DFT results

- omega-titanium: rev-vdW-DF2 longitudinal wave velocity of the polycrystalline aggregate 6.455 km s⁻¹, polycrystalline shear wave velocity 3.541 km s⁻¹, Debye characteristic temperature from elastic data 459.0 K; vs expt.: Ti (P63/mmc): longitudinal speed of sound 6.1 km/s (isotropic), transverse speed of sound 3.12 km/s (commercially pure); Ti (hcp, P63/mmc): Debye temperature 430 K
- trigonal MoHfSi (P3m1): PET-OMAD-S (machine-learned potential) bulk modulus B 147 GPa
- cubic barium stannate: PET-OMAD-S (machine-learned potential) longitudinal wave velocity of the polycrystalline aggregate 6.149 km s⁻¹, polycrystalline shear wave velocity 3.627 km s⁻¹, Debye characteristic temperature from elastic data 495.9 K; vs expt.: longitudinal speed of sound 6.373 km/s (polycrystal, 95% dense, ultrasonic pulse-echo), transverse speed of sound 3.82 km/s (polycrystal, 95% dense, 295 K, ultrasonic pulse-echo), Debye temperature 522 K (polycrystal, 95% dense, from elastic constants, ultrasonic pulse-echo sound speeds)
- monoclinic BiCoTe (P2/m), -1.2% [100] uniaxial strain: LDA electronic density of states near the Fermi level (within about 0.2 eV) 0.553 states/eV per atom
- trigonal GeSi2 (P-3m1), +2.4% [1-100] uniaxial strain: Tersoff (force field) E(ε) − E(0) 5.316 meV per atom, uniaxial stress (+ tensile, − compressive) 3.417 GPa
- trigonal Pb5C3Ge2 (P3m1): WC electronic density of states near the Fermi level (within about 0.2 eV) 0.211 states/eV per atom
- trigonal Zn3MgO4 (P3m1): PBEsol (remark: doubtful: the differences between the cells may be largely numerical noise or rounding) hole effective mass (harmonic mean over directions) 0.618 m_0
- MgSnZn2O4 (C2/m): SevenNet-0 (machine-learned potential) (remark: without LO-TO splitting) highest Γ-point phonon frequency 459 cm-1
- cubic BST50 (Fm-3m), (001) in-plane biaxial strain of -1.2%: PBE CBM effective mass 0.57 m_0
- tetragonal Ni3Co3FeMn (P-4m2), (001) in-plane biaxial strain of +2.4%: PBEsol magnetic moment 1.42 μB/atom
- B2 CoBe: r2SCAN magnetic moment 0.34 μB/atom
- tetragonal palladium diarsenide (I4/mmm), (001) in-plane biaxial strain of +1.2%: PBEsol electronic density of states near the Fermi level (within about 0.2 eV) 0.409 states/eV per atom, mean carrier speed at the Fermi energy 7.971 10⁵ m/s